First-principles data

Formula  Space group  System  Functional  Remark  Result  lab value
Ti2PtNi  P21/m  -  PET-OMat-S (machine-learned potential)  -  formation energy -0.7 eV/atom  -
MgZnSSe  P63mc  -  DFT (r2SCAN)  -  median energy of the optical transitions 6.729 eV  -
Ca2Cu2PAs  P-6m2  -  DFT (PBEsol)  -  reflectance at 589 nm 50.36 %; refractive index at 589 nm 4.466; extinction coefficient at 589 nm 2.471; refractive index at 193 nm 1.772; extinction coefficient at 193 nm 2.004  -
Ga4AlBN6  R3  -  PET-OMat-S+D3(BJ) (machine-learned potential)  -  volume 10 Å³/atom  -
Ta5Ru  C2/m  -1.5% biaxial strain in the (001) plane  MACE-MPA-0 (machine-learned potential)  -  energy relative to the unstrained cell 9.573 meV/atom; mean in-plane stress, positive in tension -6.018 GPa  -
BaPbTi2O6  Amm2  uniaxial strain ε = +0.8% along [010]  SCAN  -  energy relative to the unstrained cell 0.343 meV/atom; uniaxial stress, positive in tension 1.713 GPa  -
CaGa2Sb  P4/mmm  -  DFT (r2SCAN)  -  density of states within about 0.2 eV of the Fermi level 0.388 states/eV per atom  -
CoMnS3  P21/m  -  mBEEF  -  net magnetic moment 0.5 μB/atom  -
rutile vanadium dioxide  P42/mnm  [110], [001] shear strain component = +2.25%  DFT (r2SCAN)  -  mean distance to the nearest neighbour 1.903 Å; shortest distance from V to its first shell of neighbours 1.896 Å; longest distance from V to its first shell of neighbours 1.929 Å  -
NaUO4  R-3m  (0001) biaxial strain, ε = +2.4%  r2SCAN+SOC  -  volume 14 Å³/atom  unstrained NaUO4 (R-3m): volume 13.28 Å³/atom (diffraction)
Cu2Au3Sn  Cmmm  -  DFT (PBEsol)  without LO-TO splitting  highest zone-center phonon frequency 160 cm-1  -
Nb2CSb MAX phase  P63/mmc  -  PET-OMat-S (machine-learned potential)  -  formation energy -0.4 eV/atom  -
HfZrS2Te2  -  freestanding sheet, uniaxial ΔL/L0 = +1.5% along the in-plane direction orthogonal to a shortest lattice vector  CHGNet 0.3.0 (machine-learned potential)  -  lowest optical phonon at the zone centre (negative if imaginary) -30.92 cm⁻¹  -
Y3Au2Pd3  P-62m  -  SG4  -  density of states within about 0.2 eV of the Fermi level 0.425 states/eV per atom  -
Co4AgFe  Pmm2  -  EAM (force field)  -  lowest optical phonon at the zone centre (negative if imaginary) 79.48 cm⁻¹  -
Si2C3  R3m  -  r2SCAN+rVV10  -  volume 10 Å³/atom  -
BaNa2GeSSe3  Cm  +2% biaxial strain in the (001) plane  GLLB-SC  -  hole mass (harmonic mean over directions) 1.209 m_e  -
Os2PO5  I41/amd  -  rSCAN  -  density of states within about 0.4 eV of the Fermi level 0.091 states/eV per atom  -
zinc-blende ZnSe  -  initially R3m  hybrid DFT (HSE06)  -  calculated band gap 2.5 eV  band gap 2.82 eV
Ni5AuIn2  I4/mmm  -  HISS  doubtful  bulk modulus 111 GPa  -
NbMoCN  P3m1  -  hybrid DFT (HSE06)  doubtful: it includes the strain energy of another functional's geometry  formation energy -0.5 eV/atom  -
Pt3Co5Pd2  P3m1  -  EAM (force field)  -  bulk modulus 221 GPa  -
V2WN3  P3  biaxially strained by +2% in the (0001) plane, cell otherwise fixed  LAK  -  density of states within about 0.4 eV of the Fermi level 0.637 states/eV per atom  -
MgCoZn4O6  P3  -  hybrid DFT (HSE06)  -  largest spin moment on one atom 2.657 μB  -
C6H4S4  P-1  -  rVV10  doubtful  mean electron effective mass 2.98 m_e  -
Ga6NP4As  P3m1  -  GFN1-xTB (tight binding)  -  elastic constant C44 31.09 GPa; Poisson's ratio (Hill average) 0.278; Vickers hardness (empirical estimate) 5.377 GPa; longitudinal speed of sound in a polycrystal 5.299 km/s; transverse speed of sound in a polycrystal 2.939 km/s; elastic Debye temperature 352.2 K  -
CrSn  P213  -  DFT (r2SCAN)  not the ground state; doubtful  formation energy 0.3 eV/atom  -
BaSr3O3  Imm2  (001) biaxial strain, ε = -1%  MACE-MPA-0 (machine-learned potential)  -  volume 29 Å³/atom  -
Fe3CoSi4  R3  -  DFT (r2SCAN)  doubtful  bulk modulus 222 GPa  -
Ca4Ir2Co2AlGa  C2  -  DFT (r2SCAN)  -  density of states within about 0.2 eV of the Fermi level 0.481 states/eV per atom; spin polarisation near the Fermi level 2.23 %; largest spin moment on one atom 1.407 μB  -
Y4PdCu2Zn  R-3m  -  DFT (r2SCAN)  -  elastic constant C33 127.8 GPa; elastic constant C44 36.94 GPa; Poisson's ratio (Hill average) 0.296; longitudinal speed of sound in a polycrystal 4.456 km/s; transverse speed of sound in a polycrystal 2.400 km/s; elastic Debye temperature 287.3 K  -
MnP-type vanadium monosulfide  -  -  DFT (r2SCAN)  -  lattice constant a 5.845 Å; lattice constant b 3.209 Å; lattice constant c 5.764 Å; density 5.099 g/cm³; mean distance to the nearest neighbour 2.323 Å; shortest distance from V to its first shell of neighbours 2.323 Å  a = 5.854, b = 3.31, c = 5.825 Å (diffraction, on the paper's own axes); VS (phase not stated): density 4.89 g/cm³